compound	space group	system	observed	functional	remark	result
Ni$_{9}$PtFeMn	P3m1, trigonal	-	-	PET-OMat-S (machine-learned potential)	-	incompressibility 190 GPa
cubic barium titanate	Pm$\bar{3}$m, cubic	-	band gap = 3.41 eV (thermal gap from high-temperature equilibrium conductivity (above 600 C), conductivity minimum vs PO2)	PBE0	-	calculated lowest direct band-gap energy E$_{dir}$ 3.930 eV
beta-tin	-	(001) biaxial strain, ε = -2%	-	PW91	-	DOS near E$_{F}$ (about ±0.2 eV) 0.477 states/eV per atom; average electron speed at the Fermi level 12.49 10⁵ m/s; total energy per atom referenced to zero strain 8.345 meV atom⁻¹; half-trace of the in-plane stress tensor (compression negative) -2.536 GPa
gallium-III	I4/mmm, tetragonal	-	-	r2SCAN	-	stiffness matrix element C44 2.80 GPa
ordered Si$_{0.5}$Ge$_{0.25}$Sn$_{0.25}$	Cm, monoclinic	-	-	PBE	-	DOS near E$_{F}$ (about ±0.4 eV) 0.088 states/eV per atom
rock-salt CrN	Fm-3m	-	ordered moment = 2.4 μB (for Cr, in the orthorhombic phase below the Néel point, by neutron diffraction)	LDA	not the ground state	DOS near E$_{F}$ (about ±0.2 eV) 0.846 states/eV per atom; average electron speed at the Fermi level 3.435 10⁵ m/s; spin polarization near E$_{F}$ 16.33 %; largest atomic spin magnetic moment 1.262 μB
Al$_{3}$As$_{2}$Sb	I$\bar{4}$m2, tetragonal	-	-	LDA	-	lowest zone-center optical phonon frequency (negative if imaginary) 71.76 1/cm
MnTe	P63/mmc	+2% biaxial strain in the (11-20) plane	unstrained MnTe (Fm-3m): volume = 26.73 Å³/atom (diffraction)	PBEsol	-	volume per atom 21.7 Å³ per atom
Co$_{3}$Mo$_{3}$Nb$_{2}$	Amm2, orthorhombic	-	-	PBEsol	doubtful: it includes the strain energy of another functional's geometry	formation energy per atom 0.17 eV per atom
Nb$_{2}$CAl MAX phase	-	-	-	SevenNet-0 (machine-learned potential)	-	volume per atom 14.8 Å³ per atom
ordered LiTa$_{0.5}$Nb$_{0.5}$O$_{3}$	Amm2, orthorhombic	+4.5% (100) biaxial strain, out-of-plane dimension fixed	-	PET-OMAD-S (machine-learned potential)	-	total energy per atom referenced to zero strain 20.91 meV atom⁻¹; half-trace of the in-plane stress tensor (compression negative) 4.781 GPa
SiGe	P-6m2	+2.4% biaxial strain in the (10-10) plane	-	CHGNet 0.3.0 (machine-learned potential)	-	total energy per atom referenced to zero strain 5.845 meV atom⁻¹; half-trace of the in-plane stress tensor (compression negative) 1.662 GPa
ZnNdSbO	P4/nmm, tetragonal	-	-	LDA	-	DOS near E$_{F}$ (about ±0.2 eV) 2.646 states/eV per atom; spin polarization near E$_{F}$ 95.78 %; largest atomic spin magnetic moment 2.954 μB
Ba2TiPbO6	Fm-3m	-	-	HSE06	-	calculated energy gap 2.90 eV
ordered Cs$_{0.5}$Rb$_{0.5}$SnBr$_{3}$	P4/mmm, tetragonal	-	-	HSE06	-	calculated lowest direct band-gap energy E$_{dir}$ 1.196 eV
hafnium oxide	C2/m, monoclinic	(100) biaxial strain, ε = -1.6%	-	vdW-DF2	-	total energy per atom referenced to zero strain 6.188 meV atom⁻¹; half-trace of the in-plane stress tensor (compression negative) -4.095 GPa
Ti$_{2}$LaKO$_{6}$	Amm2, orthorhombic	-	-	PBE	-	largest O–ligand distance in the first coordination shell 2.088 Å
MgZn2S3	P3m1	-	-	TPSS	-	volume per atom 20.9 Å³ per atom
AlTlAs$_{2}$	P4/mmm, tetragonal	-	-	r2SCAN	-	DOS near E$_{F}$ (about ±0.2 eV) 0.384 states/eV per atom
Sb2Te3	-	sheet, -3% biaxial strain in its plane	-	r2SCAN	-	calculated lowest direct band-gap energy E$_{dir}$ 0.989 eV
α-magnesium sulfate	-	applied [010]–[100] shear of +5.4%	-	PBE	doubtful	reciprocal of the direction-averaged inverse hole effective mass 2.286 mₑ
cubic germanium telluride	Fm$\bar{3}$m, cubic	-	GeTe (rhombohedral, R3m): bulk modulus = 38.7 GPa (ceramic, 300 K, derived from ultrasonic sound velocities)	PBEsol	-	incompressibility 57 GPa
Pb3Si5	Pmm2	-0.5% uniaxial strain along [100]	-	PBEsol	-	DOS near E$_{F}$ (about ±0.2 eV) 0.292 states/eV per atom; total energy per atom referenced to zero strain 0.113 meV atom⁻¹; axial stress under uniaxial loading (tensile positive) -0.242 GPa
Cu$_{3}$Co$_{3}$FeCr	P$\bar{4}$m2, tetragonal	-	-	PBEsol	-	formation energy per atom 0.19 eV per atom